We ran PET-OMAD-S (machine-learned potential) on MgCd4Se5 (I-4m2) and found that its volume is 28 Å³ per atom. We ran DFT-PBE on MoSb (Pm-3m) and found that its density of states at the Fermi level is 0.909 states/eV per atom, its mean Fermi velocity is 4.715 10⁵ m/s, its shear modulus (Hill average) is 85.42 GPa, its Young's modulus (Hill average) is 217.8 GPa, its elastic constant C11 is 282.0 GPa and its elastic constant C12 is 101.1 GPa. We ran DFT (LDA) on 1T-tantalum disulphide (P-3m1) (uniaxial ε_[1-100] = +1%, ε_⊥ = 0) and found that its calculated band gap is 0.0 eV. We ran DFT-r2SCAN on fcc cobalt metal and found that its density of states within about 0.2 eV of the Fermi level is 0.650 states/eV per atom, its mean Fermi velocity is 5.549 10⁵ m/s, its spin polarisation near the Fermi level is -61.70 % and its largest spin moment on one atom is 2.004 μB. In the lab, Co (cubic close-packed (fcc), nanocrystalline, Fm-3m) shows an ordered moment of 1.8 μB (film, 21.6 nm, for Co, 300 K, SQUID magnetometry). We ran optB88-vdW on LiMgSb (P4/nmm) and found that its elastic constant C33 is 65.49 GPa and its elastic constant C44 is 31.72 GPa. When TaFe4Ni5Al2 (P4/mmm) is calculated with DFT-PBE, the formation energy is -0.3 eV per atom. When cubic BaTiO3 (Pm-3m) is calculated with MS2, the volume is 13 Å³ per atom. In experiments on it, the volume is 12.87 Å³/atom (diffraction). We ran HSE06@PBE on HgCdSnSe2S2 (C2) (lattice fixed to that of HgZnSnSe2S2) and found that its calculated smallest direct gap is 1.462 eV. We ran DFT-PBEsol on CsAsI4 (Cmmm) and found that its volume is 48 Å³ per atom. We ran PBE+D4+U on a sheet of ZnO (+3% biaxial strain in its plane) and found that its electron affinity is 3.6 eV. We ran MACE-MPA-0 (machine-learned potential) on CdHg2Se3 (Imm2) and found that its volume is 31 Å³ per atom. When Fe3Ni3Si2 (Pmmm) (+2% biaxial strain in the (100) plane, other dimensions held) is calculated with DFT (LDA), the magnetic moment is 0.8 μB per atom.